[PET-MAD-S 1.6+D3(BJ) (machine-learned potential)] cinnabar-type mercuric telluride: average volume per atom = 31.6 A^3/atom; vs experiment: HgTe (F-43m): volume 34.01 Å³/atom (diffraction)
[MACE-MPA-0 (machine-learned potential)] ScIn₂Al₃N₆ (scandium indium aluminum nitride) (space group P31m): average volume per atom = 12.9 A^3/atom
[PBEsol] BaAs₂ (barium arsenide) (space group P6/mmm): average volume per atom = 27.5 A^3/atom; vs experiment: BaAs2 (Pc): volume 28.99 Å³/atom (diffraction)
[PET-MAD-S 1.6 (machine-learned potential)] Pb₂SnHgTe₄ (lead tin mercury telluride) (space group P4/mmm), ε_biax = +4.5% in the (110) plane: average volume per atom = 35.6 A^3/atom
[PET-MAD-S 1.6 (machine-learned potential)] KRbSn₂O₃ (potassium rubidium tin oxide) (space group R3̄m), ε_biax = -0.8% in the (0001) plane: average volume per atom = 22.3 A^3/atom
[SevenNet-l3i5 (machine-learned potential)] CdFeO₂ (cadmium iron oxide) (space group P4/mmm): average volume per atom = 12.4 A^3/atom
[PBE] Cs₂TaNbS₆ (cesium tantalum niobium sulfide) (space group Fm3̄m): average volume per atom = 24.0 A^3/atom
[PBEsol] CuAu-ordered InGaP₂: average volume per atom = 22.6 A^3/atom
[PBEsol] Zn3As2 (space group Pn-3m): average volume per atom = 19.9 A^3/atom; vs experiment: volume 19.61 Å³/atom (diffraction)
[PBE] InCuO (space group Cmme) (remark: doubtful: it relaxed to a cell whose proportions differ from the given one's by over 8%): average volume per atom = 19.0 A^3/atom
[PBE+D3(BJ)] kochkarite (PbBi₄Te₇), uniaxially strained by +2.4% along [112̄0]: average volume per atom = 33.9 A^3/atom
[LDA] AlBNAs (space group P-6m2), at 4.5 GPa: average volume per atom = 13.3 A^3/atom
[PBEsol] Na2Cu4S3 (space group C2/m), -2.4% biaxial strain in the (010) plane: average volume per atom = 15.5 A^3/atom; vs experiment: unstrained Na2Cu4S3 (C2/m): volume 16.50 Å³/atom (diffraction)
[rigid-ion Morse (force field)] alpha-quartz SiO2 (space group P3121): average volume per atom = 12.7 A^3/atom; vs experiment: volume 12.58 Å³/atom (diffraction)
[PET-OMat-S (machine-learned potential)] In₅NSb₄ (space group R3m): average volume per atom = 32.4 A^3/atom
[Stillinger-Weber (force field)] HgZn₂S₃ (mercury zinc sulfide) (space group P3m1): average volume per atom = 21.5 A^3/atom